Calculated properties

Calculations on Zn3Ni12Hf (P4/mmm, tetragonal) with DFT (r2SCAN) yield a volume of 11 A^3/atom.

Calculations on Al3CuSc3Si2 (P-62m, hexagonal) with DFT (r2SCAN) yield a volume of 17 A^3/atom.

With DFT (r2SCAN), we obtain for CuLaS2 (P21/c, monoclinic) a volume of 21 A^3/atom. In experiments on it, the volume is 20.86 Å³/atom (diffraction).

With DFT (r2SCAN), we obtain for InRu4Zr3 (Im-3m, cubic) a volume of 17 A^3/atom.

With r2SCANh, we obtain for zeolite ABW-type LiZnAsO4·H2O a volume of 12 A^3/atom. Experimentally, it has a volume of 11.63 Å³/atom (293 K, diffraction).

With r2SCAN+U, we obtain for Fe2O4B warwickite (P21/c, monoclinic) a volume of 10 A^3/atom. When Fe2O4B (P21/c) is measured, the volume is 9.83 Å³/atom (diffraction).

Calculations on InPS4 (I-4, tetragonal) with hybrid DFT (HSE06) yield a volume of 25 A^3/atom. As measured, InPS4 (I-4) has a volume of 23.87 Å³/atom (diffraction).

With r2SCAN+rVV10, we obtain for Ga4SnSb2Te (I-4) a volume of 29 A^3/atom.